First-principles data

According to HSE06, a neutral Mn interstitial in Mn2V2O7 (C2/m) (33-atom cell) has a calculated largest energy gap near the Fermi level of 0.322 eV, a calculated energy gap between occupied and unoccupied states of 0.322 eV, a total spin moment per cell of 37 Bohr magnetons and a maximum atom-resolved spin moment of 3.993 Bohr magnetons. In experiments on undoped Mn2V2O7 (beta, monoclinic thortveitite-like, C2/m), the band gap is 1.75 eV (powder, UV-vis diffuse reflectance).

According to HSE06, neutral H in an interstitial position in BN (Fmm2, orthorhombic) (calculated in a cell of 24 atoms) (remark: doubtful: the moment doesn't fit the electron count, so bands are partly filled on this k-mesh) has a calculated largest energy gap near the Fermi level of 3.959 eV, a calculated energy gap between occupied and unoccupied states of 0.000 eV, a total spin moment per cell of 0.750 Bohr magnetons and a maximum atom-resolved spin moment of 0.068 Bohr magnetons. In experiments on undoped BN (hexagonal, P63/mmc), the band gap is 5.97 eV (bulk).